DFT results

According to DFT-r2SCAN, RbBa(CO3)F [Imm2, #44] has a net spin moment of 0.0 Bohr magnetons per atom.
At the DFT-r2SCAN level, potassium tetrasilicate [P6_3/m, #176] shows an E_f of -2.9 eV/atom. Experimentally, K2Si4O9 (P-1) has a formation enthalpy of -4310 kJ/mol (298 K, thermochemical tables).